Calculated properties

AlH2F on Al-terminated γ-TiAl(110)
functional: detailed balance with unit sticking on optB88-vdW//rev-vdW-DF2
remark: the same calculation in rev-vdW-DF2 missed its lab check on binding energies; a bond is so stretched that an adsorbate may be little more than its pieces
log10 of the rate constant for desorption in s⁻¹ at 200 °C: -2.7
log10 of the rate constant for desorption in s⁻¹ at 300 °C: 0.7
log10 of the rate constant for desorption in s⁻¹ at 400 °C: 3.0

gas-phase reaction SiMe(OMe)3 + H2O → Si(OH)(OMe)3 + CH4
functional: r2SCAN-D4//PBE0-D3(BJ)
remark: not checked against measurements; the barrier from the reactants' complex may be much higher
enthalpy of activation at 298 K (one step, relative to separated reactants): 146.7 kJ/mol

Be-Si co-doped wurtzite AlN with 4.17% Be and 4.17% Si on the cation sites, 0 GPa, Al44Be2Si2N48 quasirandom supercell, single configuration
functional: HSE06
c-axis longitudinal speed of sound under open-circuit conditions: 11.18 km s⁻¹

Al(C2H5)F(ads) → Al(C2H5)(ads) + F(ads) on IrAl(110) with mixed Al/Ir termination
functional: optB88-vdW//rev-vdW-DF2
remark: the same calculation in rev-vdW-DF2 missed its lab check
activation energy from the adsorbed reactant: 0.87 eV

m-ZrO2, O_i, charge -1, spin 1/2, about C1 symmetry, nucleus: Zr with 8 O at 2.07 to 2.36 Å, 2.21 Å from the atom with the most spin
functional: PBEsol on HSE06 geometries
remark: this charge is never the stable one; the isotropic part lacks core polarization
⁹¹Zr dipolar hyperfine term T (A∥ = a_iso + 2T): 0.32 MHz

NH2 adsorbed on Mo(110) precovered with 3.6 Br per nm², 1.12 nm² cell
functional: RPBE//rev-vdW-DF2
remark: the same calculation in rev-vdW-DF2 missed its lab check on clean surfaces
formation energy ΔEf with respect to gaseous NH3 and H2: -0.63 eV
weakening of adsorption relative to the clean surface (positive if weaker): 0.10 eV

amorphous Si3N4 surface with 4.3 NH2 nm⁻² and 4.3 NH nm⁻², (ethylcyclopentadienyl)(pyrrolyl)ruthenium adsorbed on a full inhibitor layer of acetic acid (bound by AcOH + NH2* → C2H3O2* + NH3; 4.3 per nm²), surface cell area 1.16 nm²
functional: transition-state theory on ωB97M-V//r2SCAN+rVV10
remark: not checked against measurements; one patch of a glass that a learned potential made; the slab has a lower form; with estimated vibrations
activation energy for molecular desorption from the Arrhenius equation at 250 °C: 0.87 eV
log10 k_des (k_des in s⁻¹) for desorption of the intact molecule at 150 °C: 7.6
log10 k_des (k_des in s⁻¹) for desorption of the intact molecule at 250 °C: 9.6
log10 k_des (k_des in s⁻¹) for desorption of the intact molecule at 350 °C: 10.9

clean p(2×2)-reconstructed Si0.5Ge0.5(100) surface with asymmetric dimers, reaction Ge2H6 → GeH2(GeH3)* + H*, surface cell area 1.22 nm²
functional: r2SCAN+rVV10
remark: one random arrangement of the alloy
Ge-Ge separation at the saddle point (bond formed in the reaction): 3.11 angstrom
dTS(H–Si) of the bond formed in the reaction: 1.81 angstrom
dTS(Ge–H) of the bond cleaved in the reaction: 1.68 angstrom
minimum possible magnitude of the transition state's imaginary frequency: 78 cm-1
ZPE(TS) − ZPE(separated reactants): -0.05 eV

the gas-phase dissociative ionization e⁻ + CaF → Ca⁺ + F + 2 e⁻
functional: CCSD(T)//ωB97X-D3(BJ)
remark: not checked against measurements
reaction threshold energy from thermochemistry at 0 K: 11.56 eV

clean copper (111) surface, AlCl3 adsorbed, 0.88 nm² supercell, gas pressure 10 Pa
functional: transition-state theory on r2SCAN+rVV10
log10 θeq of the intact molecule at 250 °C, neglecting reactions: 0.0

aqueous reaction H2O + H16OSi10 (SMILES O[Si]12[SiH2][SiH]3[SiH2][SiH]([SiH2][SiH]([SiH2]3)[SiH2]1)[SiH2]2) → H18O2Si10 (SMILES O[Si]1(O)[SiH2][SiH]2[SiH2][SiH]([SiH3])[SiH2][SiH]([SiH2]2)[SiH2]1), solutes in molecular (undissociated) form, 1 M in pure water, implicit solvation only
functional: PBE0-D3(BJ)/SMD//B3LYP-D4
remark: checked against only a few measurements
change in Gibbs energy on reaction at 25 °C: -37.1 kJ/mol

amorphous Si36F8O68 representing fluorosilicate glass (SiOF) with 7 at.% F, reaction Si-F + NH3 → Si-NH2 + HF of one molecule with one Si-F bond, search over bonds of this kind, lowest result
functional: r2SCAN+rVV10
remark: barely checked against measurements; the glass is a bond-switching model; probably about 0.2 eV too low, to judge by coupled cluster on molecules
energy of the transition state with respect to the separated reactants (free molecule and glass): 0.45 eV

gas-phase dissociative electron attachment e⁻ + SiMeBr3 → SiBr3 + CH3⁻
functional: B2GP-PLYP-D3(BJ)//ωB97X-D3(BJ)
remark: not checked against measurements
reaction threshold energy from thermochemistry at 0 K: 3.80 eV

reaction Ni(acac)* → Ni(CH3C(O)CHC(CH2)O)* + H* on Ni/Si-terminated NiSi(111), acac: acetylacetonate
functional: r2SCAN+rVV10//rev-vdW-DF2
remark: this method puts whole depositions too far uphill
reaction energy at infinite separation of the adsorbed species: -0.12 eV

amorphous HfO2 with 6.7 OH per nm², then modified (OH replaced by F: 0.8 per nm²), recoil ejection of F from the surface, outermost F atom with 1 F-Hf bond to the surface, recoil along the outward surface normal, 1.19 nm² cell, 0 K
functional: r2SCAN molecular dynamics
remark: not checked against measurements; a learned potential made the glass
estimated asymptotic outward kinetic energy of F for an initial recoil energy of 8.827 eV: 0.62 eV
estimated asymptotic outward kinetic energy of F for an initial recoil energy of 10.67 eV: 2.44 eV

rhombohedral Al5Mo (R-3c)
functional: r²SCAN
cell length a: 4.9036 angstrom
c-axis length: 26.2122 angstrom
measured: a = 4.951, c = 26.23 Å (diffraction)

cubic Nb (Im-3m), freestanding nanowire (growth direction [110], diameter 0.45 nm), longitudinal transport at 300 K, 4 atoms per period
functional: r²SCAN
remark: not checked against measurements; magnetic here, unlike the bulk, perhaps spuriously; another spin state competes
ballistic quantum conductance at ΔEF = -0.2 eV: 1.86 G₀
ballistic quantum conductance at ΔEF = -0.1 eV: 1.96 G₀
ballistic quantum conductance at ΔEF = +0.1 eV: 1.96 G₀
ballistic quantum conductance at ΔEF = +0.2 eV: 1.98 G₀

tetragonal MoSi2(001) slab (I4/mmm), outer planes as cut: Si/Si/Mo/Si at depths of 0.0/1.3/2.6/3.9 Å, axes: 3.2 × 3.2 × 7.9 Å
functional: RPBE//rev-vdW-DF2
remark: not checked against measurements
surface energy γ (at mid-range chemical potentials): 2.74 J m⁻²

second transition state for cleavage of the Sc–O bond in the Sc2O3 cluster model Sc(OH)F(H2O)-OSc(OH)2(H2O) by HF2⁻ in water, 3 further explicit waters, etchant at 1 mol/L, a path on which the metal first binds the new group; at this point: Sc-F forms
functional: ωB97M-V/SMD//B3LYP-D4
Wiberg bond order between the central Sc and the leaving O: 0.41
intrinsic atomic orbital (IAO) charge on the Sc center: 1.43 e
leaving-oxygen IAO charge: -0.85 e
Sc-F WBO (bond being formed): 0.07

GaAs (F-43m), ordered alloy with B substituting for 1 of 8 Ga atoms, neutral Ga7BAs8 supercell, space group F-43m, (111)[11-2] shear, all other stress components relaxed
functional: r²SCAN
deformation energy (21% strain in shear): 100.5 meV atom⁻¹
deformation energy (24.5% strain in shear): 130.2 meV atom⁻¹
deformation energy (28% strain in shear): 161.3 meV atom⁻¹
deformation energy (31.5% strain in shear): 193.3 meV atom⁻¹
deformation energy (35% strain in shear): 225.1 meV atom⁻¹
deformation energy (38.5% strain in shear): 256.5 meV atom⁻¹

H2 on Rh(111) with 7.9 preadsorbed H atoms per nm², supercell area of 1.01 nm²
functional: RPBE//rev-vdW-DF2
remark: the same calculation in rev-vdW-DF2 missed its lab check on clean surfaces
surface binding energy of the adsorbate, Eb (negative if bound): -0.12 eV

CNH(ads) → CN(ads) + H(ads) on CoSi(100) with mixed Co/Si termination
functional: harmonic transition-state theory on optB88-vdW//rev-vdW-DF2
remark: the same calculation in rev-vdW-DF2 missed its lab check on barriers
200 °C forward rate constant, log10(k/s⁻¹): 1.7
300 °C forward rate constant, log10(k/s⁻¹): 3.4
400 °C forward rate constant, log10(k/s⁻¹): 4.7
log10 kb (s⁻¹ per site, unit coverages) at 300 °C: 7.7

In-substituted wurtzite GaN (16.7% cation-site substitution), film orientation (0001), -3% biaxial strain, single quasi-random Ga40In8N48 supercell, mono-domain
functional: r2SCAN+rVV10
remark: this method missed its lab check
substrate-clamped piezoelectric constant d33,f in the out-of-plane direction: 1.30 pm/V

germanium (100) surface in the 2×1 reconstruction with one hydrogen atom at each end of every dimer, etch step (*Ge)2(*GeH)GeF + H2O(g) → (*Ge)2GeF(OH) + *GeH2 (H2O breaking the Ge-Ge dimer bond), cell area 1.28 nm²
functional: rev-vdW-DF2//r2SCAN+rVV10
remark: r2SCAN+rVV10 missed its lab check on barriers
energy barrier from the adsorbed reactants to the transition state: 0.95 eV
transition state energy ETS referenced to the free reactants: 0.62 eV
back-reaction barrier: 0.81 eV

reaction Zr(N(CH3)2)2* + H* → Zr(N(CH3)2)* + HN(CH3)2* on Si-terminated ZrSi2(021) (axes c < a < b)
functional: harmonic transition-state theory on optB88-vdW//rev-vdW-DF2
remark: the same calculation in rev-vdW-DF2 missed its lab check on barriers; the saddle is only one stage's, and another may be higher; DFT didn't follow the whole path
log10 of the forward rate coefficient in s⁻¹ per surface site at 200 °C, for unit coverages of the reactants: 1.5
log10 of the forward rate coefficient in s⁻¹ per surface site at 300 °C, for unit coverages of the reactants: 3.6
log10 of the forward rate coefficient in s⁻¹ per surface site at 400 °C, for unit coverages of the reactants: 5.1
log10 kb (s⁻¹ per site, unit coverages) at 300 °C: 9.1

bare Ta(110) substrate, ordered monolayer of the thiol C4H10S (R-SH → RS* + ½ H2, R = butyl), molecules packed at 5.21 per nm², 2 to a cell
functional: optB88-vdW on rev-vdW-DF2 geometries
remark: this kind of calculation missed its lab check; such changes were mostly too negative; noisy by about 0.05 eV
work function change upon coating: -2.55 eV

anatase TiO2 with 1 La for Ti and 1 Ta for Ti in 16 formula units, lowest arrangement found, stress-free, space group C2, the ideal anatase cell's axes a ≤ b, single domain at 0 K and fixed strain
functional: r2SCAN+rVV10 with PBEsol's Born charges and ε∞
remark: this method missed its lab check; the cell is polar, so this may be a frozen ferroelectric's response
dielectric constant along b between fields of ±1 MV/cm: 40.6
polarization change ΔP along b under a field of 1 MV/cm applied in the stiffer sense: 3.46 μC/cm2
energy storage density at 1 MV/cm along b, in the stiffer direction: 1.73 J/cm³
change in polarization on applying 1 MV/cm along the softer of the ±b directions: 3.55 μC/cm2
stored energy density ∫E dP from 0 to 1 MV/cm along b, on the softer side of the P–E curve: 1.77 J/cm³

the reaction SiH2CH3* → SiHCH3* + H* on Co/Si-terminated CoSi2(110)
functional: r2SCAN+rVV10//rev-vdW-DF2
remark: not checked against measurements
reaction energy at infinite separation of the adsorbed species: -0.15 eV

amorphous ternary oxide containing gallium and zinc in a mole ratio of 1 to 5, Zn atom (bonded to 4 O; 2.58 Å from the defect) at interstitial H (charge -1; as H on metal; nearest metals Zn at 1.7 Å, Zn at 1.8 Å, Zn at 2.6 Å, Zn at 3.3 Å and Zn at 3.3 Å)
functional: HSE06 on r2SCAN geometries
remark: such values missed their lab check; a learned potential made the glass; usually not the lowest form at this charge
⁶⁷Zn quadrupolar coupling constant C_Q: -17.8 MHz

gaseous FeCl2(CO), name: carbonyldichloroiron
functional: binary-encounter-Bethe (BEB) theory on Hartree-Fock orbitals with an ωB97M-V threshold
remark: not checked against measurements; Hartree-Fock's electronic state may differ from DFT's
total cross section for ionization by electron impact at 70 eV: 11.7 Å²
total cross section for ionization by electron impact at 100 eV: 11.6 Å²
total cross section for ionization by electron impact at 200 eV: 9.48 Å²
total cross section for ionization by electron impact at 500 eV: 5.79 Å²
total cross section for ionization by electron impact at 1000 eV: 3.59 Å²

dried amorphous SiO2, with strained, exposed Si and 1.4 free OH per nm², C atom (bonded to 3 H and C) of intact adsorbed EtSH, coverage 0.69 per nm²
functional: r2SCAN ΔSCF on r2SCAN+rVV10 geometries
remark: its lab check passed, but had no case like this; one small patch, and a learned potential made the glass; the surface is metastable, as it has a lower form; at best metastable, as a reacted form is lower
C 1s core ionization energy (relative to the vacuum level of the surface with no adsorbate, calibrated using one experimental peak): 291.34 eV

gaseous Mo(O)Me, name: methyloxomolybdenum
functional: PBE0-D3(BJ)//ωB97X-D3(BJ)
remark: the doublet is spin-contaminated, so the true gap may differ much
change in electronic energy from quartet to doublet: 0.51 eV